gadolinium pyrosilicate (Gd2Si2O7) (P21/c) | DFT-r2SCAN | volume: 12 Å³ per atom; vs experimental value: Gd2Si2O7 (P-1): volume 12.29 Å³/atom (diffraction)
scandium oxide (Sc4O3) (Pm-3m) | DFT-r2SCAN | volume: 13 Å³ per atom
magnesium cadmium tin telluride (Mg3Cd4SnTe8) (R3m) | r²SCAN+rVV10 | volume: 35 Å³ per atom
scandium titanium boride (ScTi2B6) (R-3m) | DFT-r2SCAN | volume: 9 Å³ per atom